Simulation summary

According to r2SCAN meta-GGA, Ba₂HfPbO₆ in P4/mmm has a calculated lowest direct band-gap energy E_dir of 1.291 eV.

At the DFT (PBE) level, cubic BaTiO₃ (uniaxially strained by +1.5% along [110], zero transverse strain) shows a calculated lowest direct band-gap energy E_dir of 1.848 eV. When unstrained BaTiO3 (Pm-3m) is measured, the band gap is 3.41 eV (thermal gap from high-temperature equilibrium conductivity (above 600 C), conductivity minimum vs PO2).

At the PW91 level, Sc2GaAlO6 in P-6m2 (-1.2% biaxial strain in the (0001) plane) shows a calculated lowest direct band-gap energy E_dir of 3.200 eV.

At the HSE06 hybrid DFT level, bromargyrite (AgBr) ((111) in-plane biaxial strain of +1%, no out-of-plane cell relaxation) shows a calculated lowest direct band-gap energy E_dir of 3.894 eV. As measured, unstrained AgBr (phase not stated) has a smallest direct gap of 4.44 eV (4.2 K, exciton peak plus binding energy, optical absorption).

At the HSE06@PBE level, BP in R3̄m shows a calculated lowest direct band-gap energy E_dir of 3.303 eV. In the lab, BP (F-43m) shows a smallest direct gap of 4.25 eV (film, photo- and electroreflectance).

At the DFT (PBE) level, HfTi₃O₈ in Cm (+2.4% (010) biaxial strain) shows a calculated lowest direct band-gap energy E_dir of 3.054 eV.

At the HSE06@PBE level, InGa₃P₄ in Cm (+1.2% (100) biaxial strain) shows a calculated lowest direct band-gap energy E_dir of 1.839 eV.

According to HSE06 hybrid DFT, HfSnTe₂Se₂ in C2 (-1.5% [100] uniaxial strain) has a calculated lowest direct band-gap energy E_dir of 1.025 eV.

At the PBE0@PBE level, Sr₂HfZrO₆ in P4/mmm (8 GPa) shows a calculated lowest direct band-gap energy E_dir of 6.418 eV.

According to HSE06+D3(BJ), TaVO5 in Pm has a calculated lowest direct band-gap energy E_dir of 2.631 eV.

According to HSE06 hybrid DFT, wurtzite InAs has a calculated lowest direct band-gap energy E_dir of 0.539 eV. Experiment gives InAs (wurtzite, P63mc) a band gap of 0.48 eV (nanostructure, 10 K, polarized photocurrent spectroscopy).

According to LDA (VWN), a 2D form of HgZnBr₄ (in the CdZnBr₄ lattice) has a calculated lowest direct band-gap energy E_dir of 1.958 eV.

At the mBJ level, CdGeO₂ in P4mm (1 GPa) shows a calculated lowest direct band-gap energy E_dir of 1.925 eV.

At the DFT-LDA level, Y₃Sc₂GaN₆ in P3m1 shows a calculated lowest direct band-gap energy E_dir of 0.940 eV.

At the PBE+D3 level, K2NaAlF6 in Fm-3m (+3% biaxial strain in the (110) plane) shows a calculated lowest direct band-gap energy E_dir of 6.638 eV.

According to PBE+D3(BJ), B2NP in C2/m has a calculated lowest direct band-gap energy E_dir of 1.044 eV.

According to LAK, NaBaCeAsO₆ in F4̄3m has a calculated lowest direct band-gap energy E_dir of 2.111 eV.

At the HSEsol level, Pb₃ZrTi₂O₉ in Cmmm shows a calculated lowest direct band-gap energy E_dir of 3.268 eV.

At the PBE+D3 level, Bi2SiO5 in Cmc21 (+2.4% shear strain between [001] and [100]) shows a calculated lowest direct band-gap energy E_dir of 2.655 eV.

According to GFN1-xTB (tight binding), Si₅GeN₈ in Pm has a calculated lowest direct band-gap energy E_dir of 5.149 eV.

According to B3LYP, In₂AlP₃ in P3m1 has a calculated lowest direct band-gap energy E_dir of 2.452 eV.

According to DFT (PBEsol), SrAl₂ZrO₆ in P4/mmm (6 GPa) has a calculated lowest direct band-gap energy E_dir of 2.346 eV.

According to PBE+D3, In₄TeSeS₂ in P3m1 (-1.5% (0001) biaxial strain) (remark: doubtful: the gap is so narrow that the bands may be crossed or inverted) has a calculated lowest direct band-gap energy E_dir of 0.097 eV.

At the PBE+SOC level, a 2D form of SnO (in-plane uniaxial ε = +0.8%, ⊥ shortest lattice translation) shows a calculated lowest direct band-gap energy E_dir of 3.329 eV.

At the HSE06@PBE level, Bi₆Te₅Se in P3m1 (-1% (0001) biaxial strain) (remark: doubtful: the step to a band edge, which was taken from another method's bands, may not hold here) shows a calculated lowest direct band-gap energy E_dir of 0.152 eV.

According to DFT (PBEsol), TlYS₂ in R3̄m (in the TlBiS₂ lattice) has a calculated lowest direct band-gap energy E_dir of 1.965 eV.

According to HSE06@PBE, SiO₂ in I4̄2d (8 GPa) has a calculated lowest direct band-gap energy E_dir of 8.593 eV. In the lab, SiO2 (P42/mnm) at ambient pressure shows an optical gap of 8.75 eV (single crystal, 290 K, optical absorption threshold).

At the GW (G₀W₀@PBE) level, α-SnSe in Pnma (+1.2% (100) biaxial strain) shows a calculated lowest direct band-gap energy E_dir of 1.081 eV. As measured, unstrained SnSe (orthorhombic layered, Pnma) has a smallest direct gap of 1.06 eV (single crystal, 300 K, spectroscopic ellipsometry).

According to PBE0, KF in Fm-3m (+1.2% biaxial strain in the (111) plane) has a calculated lowest direct band-gap energy E_dir of 8.665 eV. In the lab, unstrained KF (rocksalt, Fm-3m) shows a band gap of 10.9 eV (80 K, direct, Γ15(3/2)-Γ1 interband threshold, optical absorption).

At the r2SCAN meta-GGA level, MgBeZn₂S₄ in R3m (+1.2% [11̄00] uniaxial strain) shows a calculated lowest direct band-gap energy E_dir of 3.324 eV.

According to SCAN, Al₃InN₄ in Pm3̄m (uniaxially strained by -3% along [110], zero transverse strain) has a calculated lowest direct band-gap energy E_dir of 4.238 eV.

At the DFT (PBEsol) level, CaTeO4 in Cmcm shows a calculated lowest direct band-gap energy E_dir of 2.507 eV.